Relaxed structures from a DFT study of Y on C's site in Si2CN4 (Aea2)

They can include metastable forms and reference structures, such as a clean host or a free molecule. Learned potentials proposed many of the starting structures, and made any amorphous part.

A periodic cell (C11N48Si24Y, charge -1), relaxed in r2SCAN with forces of up to 0.15 eV/Å left:
84
Lattice="10.9346 0 0 5.4673 -6.963 -7.2743 5.4673 6.963 -7.2743" pbc="T T T"
C 16.405 -0.01 -14.333
Y 10.901 0.036 -12.688
N 13.167 1.131 -11.971
N 19.595 -1.143 -11.945
C 13.681 0.022 -11.918
C 19.109 -0.024 -11.889
N 14.077 -1.108 -11.82
N 18.759 1.123 -11.792
Si 7.658 -4.125 -9.695
Si 13.184 -4.128 -9.713
Si 10.428 -2.883 -9.729
Si 15.895 -2.821 -9.712
Si 16.892 2.84 -9.702
Si 11.435 2.868 -9.733
Si 8.682 4.136 -9.709
Si 14.195 4.135 -9.695
N 10.841 -1.216 -9.608
N 16.303 -1.188 -9.555
C 10.939 -0.01 -9.58
N 11.035 1.196 -9.625
C 16.387 0.013 -9.546
N 16.467 1.215 -9.504
N 8.914 -3.174 -8.967
N 14.369 -3.131 -8.961
N 7.487 3.148 -8.963
N 12.947 3.171 -8.968
N 10.203 3.775 -8.952
N 11.658 -3.798 -8.949
N 17.102 -3.748 -8.946
N 15.694 3.79 -8.941
Si 11.487 -4.153 -7.277
Si 8.732 -2.824 -7.291
Si 14.177 -2.76 -7.284
Si 7.678 2.761 -7.291
Si 13.129 2.819 -7.293
Si 10.377 4.135 -7.282
Si 5.867 -4.096 -7.234
N 8.387 1.219 -7.151
Si 15.986 4.115 -7.22
N 13.455 -1.225 -7.118
C 8.378 0.013 -7.111
C 13.482 -0.019 -7.105
N 11.08 -5.776 -7.014
N 8.41 -1.188 -7.026
N 13.468 1.184 -7.045
N 10.797 5.756 -7.036
N 5.15 -5.457 -6.765
N 5.744 5.466 -6.687
N 7.487 -3.732 -6.555
N 15.734 -2.781 -6.57
N 6.124 2.795 -6.574
N 14.366 3.735 -6.554
N 13.012 -3.831 -6.532
N 10.256 -3.187 -6.539
N 11.603 3.167 -6.539
N 8.85 3.822 -6.537
Si 13.104 -4.163 -4.857
Si 7.598 -4.105 -4.902
Si 10.37 -2.824 -4.859
Si 4.874 -2.722 -4.864
Si 6.053 2.736 -4.868
Si 11.487 2.814 -4.858
Si 14.259 4.099 -4.898
Si 8.76 4.17 -4.866
N 10.627 -1.173 -4.596
C 10.929 -0.005 -4.617
N 11.229 1.163 -4.59
C 5.476 0.004 -4.383
N 5.058 -1.126 -4.328
N 5.896 1.132 -4.341
N 11.608 -3.75 -4.109
N 6.127 -3.672 -4.114
N 8.878 -3.265 -4.099
N 3.404 -3.249 -4.103
N 7.517 3.276 -4.102
N 12.979 3.256 -4.102
N 4.789 3.656 -4.106
N 10.248 3.743 -4.113
C 8.235 0.01 -2.253
N 2.817 -1.203 -2.202
N 8.294 -1.197 -2.246
C 2.692 -0.003 -2.232
N 2.592 1.201 -2.234
N 8.148 1.214 -2.239

A periodic cell (C11N48Si24Y, charge +1), relaxed in r2SCAN with forces of up to 0.22 eV/Å left:
84
Lattice="10.9346 0 0 5.4673 -6.963 -7.2743 5.4673 6.963 -7.2743" pbc="T T T"
C 16.37 0.049 -14.288
N 18.989 1.228 -11.909
N 13.855 -1.221 -11.821
C 13.691 -0.029 -11.777
C 19.111 0.033 -11.837
N 19.22 -1.16 -11.698
N 13.541 1.164 -11.657
Si 7.666 -4.151 -9.686
Si 13.048 -4.07 -9.659
Si 8.749 4.085 -9.671
Si 14.255 4.225 -9.67
Si 15.892 -2.896 -9.636
Si 10.324 -2.726 -9.637
Si 16.925 2.793 -9.623
Si 11.519 2.867 -9.633
N 16.335 -1.255 -9.379
N 10.6 -1.082 -9.367
C 16.394 -0.042 -9.391
C 10.917 0.081 -9.351
N 16.449 1.175 -9.354
N 11.228 1.245 -9.266
N 17.039 -4.042 -8.946
N 11.568 -3.657 -8.897
N 8.816 -3.174 -8.887
N 14.348 -3.217 -8.915
N 7.539 3.117 -8.91
N 13.032 3.322 -8.888
N 10.273 3.838 -8.915
N 15.834 4.011 -8.924
N 16.424 -6.312 -7.48
Si 5.917 -4.621 -7.259
Si 11.417 -4.076 -7.238
Si 8.583 -2.885 -7.197
Si 14.242 -2.841 -7.231
Si 7.637 2.813 -7.208
Si 13.244 2.899 -7.222
Si 10.417 4.171 -7.229
Si 15.956 4.538 -7.163
N 5.542 6.168 -7.131
N 11.068 -5.719 -7.006
N 14.04 -1.149 -7.011
C 13.834 0.048 -7.033
N 13.637 1.248 -7.007
N 10.73 5.816 -6.983
N 8.147 -1.263 -6.891
C 8.012 -0.058 -6.938
N 7.864 1.146 -6.918
N 7.455 -4.026 -6.496
N 12.919 -3.675 -6.48
N 15.706 -3.449 -6.494
N 10.161 -3.154 -6.487
N 11.683 3.227 -6.508
N 6.161 3.375 -6.474
N 8.923 3.721 -6.478
N 14.403 3.969 -6.493
Si 4.962 -2.874 -4.867
Si 11.489 2.858 -4.851
Si 7.67 -4.213 -4.79
Si 13.123 -4.115 -4.828
Si 10.386 -2.855 -4.823
Si 5.946 2.861 -4.836
Si 8.728 4.114 -4.807
Si 14.194 4.223 -4.802
N 5.335 -1.209 -4.722
C 5.436 0.001 -4.731
C 10.971 -0.016 -4.707
N 5.527 1.21 -4.691
N 11.133 1.174 -4.667
N 10.846 -1.213 -4.485
N 3.43 -3.168 -4.077
N 8.876 -3.16 -4.062
N 7.481 3.162 -4.069
N 12.986 3.191 -4.081
N 10.243 3.727 -4.051
N 6.169 -3.796 -4.044
N 11.607 -3.797 -4.039
N 4.755 3.834 -4.034
N 2.704 1.158 -2.306
N 8.734 -1.012 -2.22
C 2.838 -0.033 -2.246
C 8.194 0.093 -2.178
N 2.704 -1.249 -2.138
N 7.764 1.202 -2.103
Y 11.165 -0.51 -2.009

A periodic cell (C11N48Si24Y, charge +3), relaxed in r2SCAN with forces of up to 0.41 eV/Å left:
84
Lattice="10.9346 0 0 5.4673 -6.963 -7.2743 5.4673 6.963 -7.2743" pbc="T T T"
C 16.432 0 -14.291
N 10.855 -0.052 -14.079
C 19.074 0.029 -11.971
N 19.174 1.252 -11.983
N 13.969 -1.217 -11.9
N 19.32 -1.147 -11.877
C 13.629 -0.078 -11.898
Y 10.703 0.649 -11.895
N 13.131 1.051 -11.825
Si 16.956 2.743 -9.768
Si 14.181 4.141 -9.762
Si 7.678 -4.18 -9.737
Si 13.151 -4.16 -9.713
Si 10.391 -2.854 -9.693
Si 15.885 -2.862 -9.749
Si 11.436 2.886 -9.676
Si 8.692 4.165 -9.717
N 16.358 -1.256 -9.52
N 10.789 -1.184 -9.45
C 16.433 -0.056 -9.523
N 16.511 1.151 -9.481
N 10.997 1.221 -9.44
C 10.912 0.007 -9.332
N 17.08 -3.862 -9
N 11.618 -3.808 -8.985
N 8.864 -3.167 -8.986
N 14.357 -3.149 -8.997
N 7.522 3.102 -8.996
N 12.962 3.196 -8.981
N 15.711 3.733 -9.005
N 10.226 3.846 -8.974
Si 15.787 3.765 -7.353
Si 6 -4.16 -7.334
Si 11.469 -4.151 -7.304
Si 8.713 -2.853 -7.298
Si 14.212 -2.783 -7.329
Si 7.691 2.762 -7.317
Si 13.087 2.816 -7.311
Si 10.386 4.17 -7.286
C 13.761 0.044 -7.069
N 13.589 1.241 -7.051
N 11.195 -5.781 -6.976
N 8.299 -1.25 -6.979
N 13.954 -1.142 -7.036
C 8.124 -0.059 -7.017
N 7.941 1.135 -6.999
N 10.752 5.777 -6.969
N 5.604 -5.796 -6.732
N 7.512 -3.881 -6.557
N 12.977 -3.72 -6.573
N 10.229 -3.205 -6.563
N 15.713 -3.218 -6.563
N 11.596 3.159 -6.561
N 8.877 3.748 -6.56
N 14.324 3.833 -6.556
N 6.169 3.203 -6.531
Si 7.64 -4.206 -4.878
Si 13.137 -4.06 -4.913
Si 10.384 -2.862 -4.891
Si 4.932 -2.781 -4.897
Si 11.476 2.745 -4.89
Si 8.764 4.06 -4.883
Si 14.189 4.134 -4.856
Si 5.993 2.815 -4.835
N 5.432 -1.205 -4.619
N 10.695 -1.247 -4.565
C 10.95 -0.069 -4.63
C 5.485 0.003 -4.645
N 11.21 1.107 -4.644
N 5.542 1.209 -4.621
N 11.621 -3.838 -4.157
N 6.064 -3.904 -4.138
N 8.877 -3.298 -4.133
N 3.421 -3.131 -4.132
N 7.505 3.178 -4.117
N 12.983 3.179 -4.138
N 10.253 3.691 -4.135
N 4.792 3.859 -4.128
N 8.393 -1.2 -2.269
C 2.704 -0.017 -2.199
C 8.241 -0.003 -2.246
N 2.653 1.185 -2.208
N 8.085 1.19 -2.167
N 2.759 -1.221 -2.125

A periodic cell (C11N48Si24Y, charge +3, atomic moments summing to 1.3 μB), relaxed in r2SCAN with forces of up to 0.17 eV/Å left:
84
Lattice="10.9346 0 0 5.4673 -6.963 -7.2743 5.4673 6.963 -7.2743" pbc="T T T"
C 16.442 -0.009 -14.287
N 10.995 -0.088 -14.089
C 19.08 0.019 -11.96
Y 10.688 0.693 -11.952
N 19.202 1.243 -11.961
N 14.002 -1.194 -11.867
N 19.29 -1.163 -11.886
C 13.613 -0.072 -11.925
N 13.076 1.045 -11.903
Si 16.959 2.728 -9.758
Si 14.178 4.131 -9.753
Si 7.686 -4.178 -9.717
Si 13.153 -4.159 -9.716
Si 10.397 -2.852 -9.691
Si 15.894 -2.883 -9.734
Si 11.424 2.889 -9.695
Si 8.689 4.173 -9.713
N 16.358 -1.27 -9.526
C 16.441 -0.071 -9.508
N 10.949 1.224 -9.549
N 10.814 -1.183 -9.449
C 10.902 0.012 -9.382
N 16.531 1.136 -9.444
N 17.089 -3.876 -8.98
N 11.622 -3.806 -8.978
N 14.364 -3.17 -8.986
N 8.869 -3.144 -8.98
N 7.523 3.109 -8.992
N 12.951 3.176 -8.988
N 15.709 3.717 -9.001
N 10.222 3.843 -8.969
Si 5.987 -4.179 -7.308
Si 11.472 -4.16 -7.296
Si 8.721 -2.83 -7.29
Si 14.215 -2.794 -7.321
Si 7.694 2.784 -7.31
Si 13.078 2.802 -7.313
Si 15.775 3.751 -7.349
Si 10.392 4.165 -7.28
C 13.738 0.03 -7.077
N 13.604 1.232 -7.073
N 11.18 -5.785 -6.967
N 8.336 -1.216 -6.988
N 13.893 -1.161 -7.033
C 8.147 -0.028 -7.008
N 7.955 1.165 -6.968
N 10.789 5.763 -6.968
N 5.454 -5.799 -6.938
N 7.515 -3.846 -6.561
N 12.985 -3.742 -6.568
N 10.24 -3.2 -6.561
N 15.724 -3.174 -6.553
N 11.589 3.136 -6.559
N 8.875 3.776 -6.554
N 14.311 3.821 -6.553
N 6.172 3.22 -6.524
Si 7.645 -4.198 -4.896
Si 13.144 -4.075 -4.907
Si 10.389 -2.873 -4.883
Si 4.923 -2.749 -4.893
Si 11.473 2.729 -4.882
Si 8.775 4.078 -4.874
Si 14.178 4.12 -4.851
Si 5.999 2.839 -4.83
N 5.42 -1.179 -4.567
C 10.95 -0.086 -4.613
C 5.484 0.028 -4.613
N 11.209 1.089 -4.646
N 5.551 1.233 -4.606
N 10.697 -1.263 -4.525
N 6.063 -3.892 -4.161
N 11.623 -3.859 -4.15
N 8.88 -3.314 -4.123
N 3.415 -3.126 -4.127
N 7.504 3.214 -4.111
N 12.981 3.161 -4.125
N 10.256 3.679 -4.123
N 4.789 3.875 -4.128
C 8.224 -0.017 -2.256
N 8.38 -1.215 -2.231
C 2.722 -0.006 -2.182
N 2.696 1.198 -2.168
N 8.062 1.175 -2.231
N 2.754 -1.211 -2.13

A periodic cell (C11N48Si24Y, atomic moments summing to 0.7 μB), relaxed in r2SCAN with forces of up to 0.25 eV/Å left:
84
Lattice="10.9346 0 0 5.4673 -6.963 -7.2743 5.4673 6.963 -7.2743" pbc="T T T"
C 16.403 -0.006 -14.323
Y 10.913 0.016 -12.571
N 19.608 -1.117 -11.931
C 13.695 0.006 -11.905
C 19.095 -0.007 -11.887
N 13.164 1.109 -11.949
N 14.071 -1.129 -11.817
N 18.752 1.14 -11.799
Si 7.671 -4.133 -9.708
Si 13.174 -4.134 -9.713
Si 10.422 -2.871 -9.721
Si 15.898 -2.83 -9.708
Si 16.892 2.839 -9.703
Si 11.438 2.862 -9.725
Si 8.69 4.139 -9.71
Si 14.183 4.137 -9.71
N 10.852 -1.211 -9.587
N 11.014 1.2 -9.602
N 16.317 -1.199 -9.519
C 10.934 -0.006 -9.544
C 16.395 0.006 -9.52
N 16.472 1.21 -9.483
N 11.646 -3.801 -8.954
N 17.098 -3.796 -8.955
N 8.903 -3.159 -8.969
N 14.368 -3.144 -8.961
N 7.488 3.157 -8.962
N 12.956 3.158 -8.971
N 10.214 3.786 -8.955
N 15.693 3.813 -8.955
Si 5.901 -4.152 -7.263
Si 11.469 -4.153 -7.279
Si 8.719 -2.823 -7.288
Si 14.182 -2.782 -7.284
Si 7.673 2.787 -7.288
Si 13.143 2.822 -7.29
Si 10.394 4.141 -7.282
Si 15.953 4.167 -7.259
N 13.588 -1.208 -7.067
C 8.279 0 -7.072
C 13.577 -0.001 -7.069
N 8.252 1.206 -7.088
N 11.057 -5.769 -7.003
N 8.333 -1.203 -7.005
N 13.54 1.203 -7.02
N 10.815 5.757 -7.023
N 5.191 -5.569 -6.792
N 5.707 5.59 -6.777
N 7.493 -3.786 -6.565
N 15.732 -2.939 -6.557
N 6.127 2.956 -6.558
N 14.362 3.789 -6.563
N 12.994 -3.818 -6.535
N 10.248 -3.169 -6.546
N 11.613 3.158 -6.546
N 8.868 3.813 -6.538
Si 7.61 -4.127 -4.901
Si 13.086 -4.141 -4.858
Si 4.881 -2.753 -4.862
Si 10.362 -2.815 -4.864
Si 6.044 2.764 -4.864
Si 11.496 2.806 -4.864
Si 8.777 4.146 -4.862
Si 14.245 4.123 -4.897
N 10.613 -1.168 -4.59
C 10.929 -0.004 -4.614
N 11.244 1.16 -4.587
C 5.47 0.003 -4.469
N 5.089 -1.139 -4.423
N 5.852 1.146 -4.432
N 6.122 -3.72 -4.123
N 11.597 -3.743 -4.107
N 8.87 -3.268 -4.109
N 3.403 -3.249 -4.103
N 7.518 3.268 -4.103
N 12.986 3.26 -4.109
N 4.798 3.717 -4.119
N 10.261 3.736 -4.108
N 8.262 -1.205 -2.256
C 8.202 0.001 -2.265
N 2.839 -1.198 -2.216
C 2.727 0.003 -2.248
N 2.639 1.207 -2.246
N 8.116 1.205 -2.244

A periodic cell (C11N48Si24Y, charge +2, atomic moments summing to 0.6 μB), relaxed in r2SCAN with forces of up to 0.24 eV/Å left:
84
Lattice="10.9346 0 0 5.4673 -6.963 -7.2743 5.4673 6.963 -7.2743" pbc="T T T"
C 16.372 0.045 -14.282
N 18.994 1.233 -11.921
N 13.851 -1.231 -11.837
C 13.691 -0.04 -11.78
C 19.103 0.038 -11.835
N 19.204 -1.156 -11.69
N 13.536 1.153 -11.658
Si 7.67 -4.148 -9.686
Si 13.058 -4.064 -9.659
Si 8.747 4.069 -9.666
Si 14.244 4.218 -9.684
Si 15.889 -2.885 -9.641
Si 10.334 -2.728 -9.635
Si 16.931 2.764 -9.641
Si 11.514 2.859 -9.63
N 16.349 -1.26 -9.372
N 10.594 -1.087 -9.354
C 16.392 -0.048 -9.388
N 16.429 1.17 -9.353
C 10.915 0.076 -9.34
N 11.23 1.24 -9.257
N 17.04 -4.032 -8.926
N 11.575 -3.672 -8.902
N 8.822 -3.182 -8.892
N 14.35 -3.203 -8.912
N 7.535 3.096 -8.913
N 13.032 3.326 -8.897
N 10.27 3.837 -8.92
N 15.833 3.989 -8.931
N 16.536 -6.404 -7.495
Si 5.936 -4.509 -7.23
Si 11.422 -4.085 -7.242
Si 8.603 -2.879 -7.206
Si 14.223 -2.808 -7.234
Si 7.651 2.799 -7.211
Si 13.24 2.916 -7.231
Si 10.418 4.173 -7.234
Si 15.945 4.48 -7.182
N 5.404 6.246 -7.05
N 11.085 -5.725 -7.005
N 14.05 -1.119 -7.009
C 13.85 0.079 -7.03
N 13.663 1.28 -7
N 10.715 5.815 -6.973
N 8.134 -1.273 -6.893
C 7.994 -0.068 -6.935
N 7.837 1.134 -6.91
N 7.47 -4.026 -6.495
N 12.919 -3.666 -6.485
N 15.693 -3.423 -6.492
N 10.168 -3.161 -6.491
N 11.687 3.236 -6.509
N 6.176 3.398 -6.477
N 8.928 3.713 -6.482
N 14.405 4.005 -6.498
Si 4.961 -2.861 -4.852
Si 11.493 2.864 -4.857
Si 7.665 -4.226 -4.779
Si 13.13 -4.11 -4.835
Si 10.383 -2.866 -4.832
Si 5.947 2.869 -4.832
Si 8.732 4.104 -4.812
Si 14.193 4.236 -4.792
N 5.332 -1.198 -4.73
C 5.431 0.012 -4.739
C 10.967 -0.015 -4.738
N 5.52 1.222 -4.704
N 11.132 1.173 -4.68
N 10.844 -1.214 -4.506
N 3.429 -3.159 -4.072
N 8.872 -3.163 -4.069
N 7.483 3.158 -4.068
N 12.992 3.18 -4.08
N 10.248 3.727 -4.051
N 6.164 -3.797 -4.042
N 11.611 -3.796 -4.047
N 4.76 3.849 -4.037
N 2.663 1.141 -2.272
N 8.756 -1.013 -2.217
C 2.832 -0.043 -2.216
C 8.202 0.091 -2.178
N 2.679 -1.263 -2.109
Y 11.178 -0.604 -2.073
N 7.791 1.204 -2.09

A periodic cell (C11N48Si24Y, charge +3), relaxed in r2SCAN with forces of up to 0.18 eV/Å left:
84
Lattice="10.9346 0 0 5.4673 -6.963 -7.2743 5.4673 6.963 -7.2743" pbc="T T T"
C 16.435 -0.052 -14.305
N 10.973 0.086 -13.933
N 13.76 -1.193 -11.91
C 13.677 0.008 -11.895
C 19.093 0.025 -11.819
N 13.597 1.21 -11.827
N 18.948 1.22 -11.842
N 19.236 -1.173 -11.739
Si 7.65 -4.179 -9.71
Si 13.129 -4.069 -9.701
Si 10.386 -2.844 -9.676
Si 15.835 -2.704 -9.717
Si 11.486 2.75 -9.683
Si 16.917 2.86 -9.703
Si 8.776 4.088 -9.688
Si 14.175 4.135 -9.711
N 16.369 -1.158 -9.362
C 10.956 -0.06 -9.392
C 16.415 0.053 -9.422
N 11.216 1.116 -9.405
N 16.466 1.257 -9.416
N 10.703 -1.238 -9.306
N 16.994 -3.854 -8.979
N 11.607 -3.847 -8.957
N 15.72 3.908 -8.961
N 8.866 -3.285 -8.939
N 14.335 -3.088 -8.945
N 7.491 3.223 -8.944
N 12.988 3.2 -8.926
N 10.258 3.702 -8.935
N 16.179 6.146 -7.405
Si 11.464 -4.192 -7.27
Si 5.989 -4.041 -7.254
Si 8.723 -2.839 -7.28
Si 14.162 -2.76 -7.252
Si 7.65 2.813 -7.274
Si 10.413 4.095 -7.267
Si 15.842 4.183 -7.273
Si 13.159 2.845 -7.245
C 8.098 -0.033 -7.069
N 11.134 -5.819 -6.996
N 8.309 -1.224 -7.045
C 13.765 0.064 -6.978
N 7.874 1.155 -7.036
N 13.664 1.267 -6.95
N 10.813 5.714 -7.023
N 13.881 -1.137 -6.93
N 7.496 -3.831 -6.523
N 12.968 -3.764 -6.526
N 10.228 -3.219 -6.539
N 15.68 -3.204 -6.496
N 11.619 3.111 -6.502
N 6.154 3.314 -6.513
N 8.896 3.735 -6.524
N 14.333 3.929 -6.518
Si 10.382 -2.841 -4.885
Si 8.711 4.16 -4.87
Si 7.666 -4.169 -4.827
Si 13.13 -4.121 -4.846
Si 4.952 -2.81 -4.81
Si 5.976 2.847 -4.846
Si 11.447 2.845 -4.827
Si 14.183 4.201 -4.807
N 10.743 -1.151 -4.718
C 5.488 0.009 -4.67
N 5.595 1.212 -4.664
N 5.39 -1.195 -4.614
C 10.875 0.033 -4.637
N 10.976 1.226 -4.319
N 6.15 -3.824 -4.085
N 11.616 -3.724 -4.094
N 3.42 -3.153 -4.093
N 8.869 -3.135 -4.11
N 12.984 3.144 -4.098
N 7.507 3.177 -4.102
N 4.766 3.809 -4.085
N 10.238 3.843 -4.101
N 8.359 -1.132 -2.202
C 2.69 -0.049 -2.155
C 8.158 0.049 -2.212
N 3.069 -1.174 -2.131
N 2.146 1.068 -2.105
N 8.296 1.275 -2.126
Y 10.704 0.733 -1.879

A periodic cell (C11N48Si24Y, charge +3, atomic moments summing to 1.2 μB), relaxed in r2SCAN with forces of up to 0.48 eV/Å left:
84
Lattice="10.9346 0 0 5.4673 -6.963 -7.2743 5.4673 6.963 -7.2743" pbc="T T T"
C 16.439 -0.053 -14.32
N 13.785 -1.164 -11.863
C 13.669 0.035 -11.901
N 13.556 1.234 -11.889
N 19.216 -1.187 -11.783
C 19.089 0.014 -11.837
N 18.963 1.213 -11.84
Si 7.653 -4.148 -9.702
Si 13.133 -4.067 -9.702
Si 10.394 -2.829 -9.695
Si 15.829 -2.69 -9.727
Si 11.452 2.777 -9.704
Si 16.925 2.84 -9.725
Si 8.741 4.108 -9.684
Si 14.16 4.121 -9.716
N 16.529 1.237 -9.454
C 10.956 -0.04 -9.424
C 16.43 0.044 -9.437
N 11.213 1.137 -9.433
N 10.708 -1.219 -9.348
N 16.345 -1.159 -9.348
N 11.614 -3.824 -8.962
N 17.016 -3.775 -8.988
N 15.677 3.784 -8.969
N 8.888 -3.272 -8.942
N 14.342 -3.095 -8.943
N 7.47 3.232 -8.939
N 12.94 3.233 -8.929
N 10.223 3.714 -8.937
N 16.238 5.83 -7.384
Si 11.473 -4.192 -7.278
Si 8.752 -2.817 -7.288
Si 14.134 -2.733 -7.26
Si 7.655 2.812 -7.275
Si 13.1 2.835 -7.256
Si 15.805 4 -7.282
Si 10.383 4.105 -7.266
Si 5.97 -3.883 -7.248
N 8.389 -1.195 -7.062
C 8.192 -0.007 -7.087
N 11.131 -5.819 -7.025
N 13.676 -1.149 -6.983
C 13.647 0.055 -7.033
N 8 1.183 -7.048
N 13.617 1.26 -7.008
N 10.826 5.713 -7.028
N 6.074 6.632 -6.961
N 12.99 -3.798 -6.538
N 7.488 -3.736 -6.524
N 10.25 -3.208 -6.541
N 15.678 -3.01 -6.492
N 11.567 3.085 -6.5
N 6.133 3.185 -6.505
N 8.855 3.793 -6.531
N 14.301 3.865 -6.516
Si 13.131 -4.132 -4.855
Si 10.382 -2.833 -4.884
Si 8.709 4.191 -4.87
Si 7.643 -4.133 -4.847
Si 4.923 -2.759 -4.784
Si 5.983 2.832 -4.815
Si 11.43 2.834 -4.813
Si 14.171 4.181 -4.816
N 10.741 -1.144 -4.688
C 10.865 0.035 -4.558
C 5.48 0.024 -4.519
N 5.605 1.223 -4.503
N 5.368 -1.174 -4.444
N 10.964 1.228 -4.224
N 6.12 -3.809 -4.109
N 11.613 -3.735 -4.11
N 3.394 -3.142 -4.089
N 8.86 -3.13 -4.117
N 12.98 3.13 -4.1
N 7.514 3.2 -4.101
N 4.769 3.826 -4.105
N 10.233 3.857 -4.106
N 8.424 -1.132 -2.2
C 8.186 0.043 -2.217
N 3.009 -1.16 -2.113
C 2.662 -0.024 -2.133
N 2.142 1.104 -2.062
N 8.275 1.271 -2.112
Y 10.712 0.834 -1.719

A periodic cell (C11N48Si24Y, charge -1), relaxed in r2SCAN with forces of up to 0.45 eV/Å left:
84
Lattice="10.9346 0 0 5.4673 -6.963 -7.2743 5.4673 6.963 -7.2743" pbc="T T T"
C 16.415 0.01 -14.338
N 19.054 1.151 -12.023
N 13.775 -1.182 -11.895
C 13.649 0.018 -11.924
N 13.531 1.216 -11.873
C 19.168 -0.007 -11.572
N 19.36 -1.155 -11.314
Si 7.747 -4.004 -9.789
Si 11.445 2.821 -9.783
Si 13.202 -4.137 -9.712
Si 10.477 -2.793 -9.749
Si 15.934 -2.753 -9.72
N 10.892 1.222 -9.685
Si 16.953 2.911 -9.695
Si 14.178 4.076 -9.726
Si 8.765 4.237 -9.747
C 10.933 0.017 -9.596
N 10.964 -1.184 -9.463
N 16.139 -1.088 -9.456
C 16.384 0.09 -9.468
N 16.617 1.275 -9.426
N 11.688 -3.785 -8.97
N 17.19 -3.657 -9.001
N 14.424 -3.189 -8.968
N 8.982 -3.111 -8.966
N 12.973 3.082 -8.995
N 7.538 3.288 -8.983
N 10.276 3.832 -8.996
N 15.698 3.853 -8.943
N 12.765 0.834 -7.417
Si 6.05 -4.227 -7.339
Si 11.51 -4.132 -7.296
Si 14.274 -2.85 -7.285
Si 8.792 -2.763 -7.301
Si 13.047 2.515 -7.334
Si 7.688 2.897 -7.314
Si 10.438 4.144 -7.313
N 5.579 -5.776 -7.153
C 13.286 -0.225 -7.18
Si 15.633 3.88 -7.189
C 8.269 0.066 -7.093
N 8.077 1.256 -7.124
N 11.094 -5.754 -7.031
N 8.462 -1.124 -7.006
N 10.839 5.775 -7.034
Y 14.662 -6.531 -6.925
N 13.754 -1.302 -6.897
N 13.086 -3.93 -6.57
N 7.585 -3.742 -6.573
N 15.798 -3.109 -6.574
N 11.635 3.18 -6.566
N 8.922 3.832 -6.554
N 10.334 -3.119 -6.546
N 14.428 2.88 -6.47
N 6.206 3.256 -6.538
N 14.99 5.242 -6.381
Si 14.356 4.213 -5.063
Si 7.701 -4.123 -4.917
Si 4.972 -2.781 -4.908
Si 10.446 -2.758 -4.865
Si 6.076 2.828 -4.872
Si 11.539 2.904 -4.869
Si 8.777 4.18 -4.873
Si 13.176 -4.161 -4.843
N 10.785 -1.127 -4.562
C 5.533 0.011 -4.626
C 10.977 0.07 -4.593
N 5.831 1.176 -4.625
N 11.157 1.262 -4.559
N 5.261 -1.16 -4.549
N 6.203 -3.719 -4.154
N 13.034 3.338 -4.177
N 11.662 -3.74 -4.115
N 3.461 -3.178 -4.134
N 8.936 -3.18 -4.129
N 7.609 3.152 -4.112
N 4.85 3.74 -4.112
N 10.301 3.874 -4.132
N 8.227 -1.226 -2.286
C 8.148 -0.029 -2.252
C 2.803 0.11 -2.304
N 2.676 1.305 -2.328
N 2.951 -1.093 -2.244
N 8.123 1.174 -2.004
